With EAM (force field), we obtain for Pt₂Cu [No. 140] an average volume per atom of 13.7 Å³/atom.
With MACE-MPA-0 (machine-learned potential), we obtain for Zr₃TiO₈ [No. 215] an average volume per atom of 11.3 Å³/atom.
Calculations on Ba₂La₂V₄O₁₁ [No. 65] with PBE+U yield an average volume per atom of 13.6 Å³/atom.
Calculations on InGaAlP₃ [No. 8] (Cm order with 71% unlike pairs) with GFN1-xTB (tight binding) yield an average volume per atom of 23.1 Å³/atom.
With DFT (PBE), we obtain for Ru₃RhCo₂Al₆ [No. 8] (-1.2% biaxial strain in the (001) plane) an average volume per atom of 12.7 Å³/atom.
Calculations on face-centered cubic copper with GFN1-xTB (tight binding) yield an average volume per atom of 14.0 Å³/atom. Experiment gives it a volume of 11.60 Å³/atom (diffraction).
With rev-vdW-DF2, we obtain for WMoTe₄ [No. 187] an average volume per atom of 25.4 Å³/atom.
With DFT (LDA), we obtain for SrFe2ZrO6 [P4/mmm] (at 9 GPa) an average volume per atom of 9.5 Å³/atom.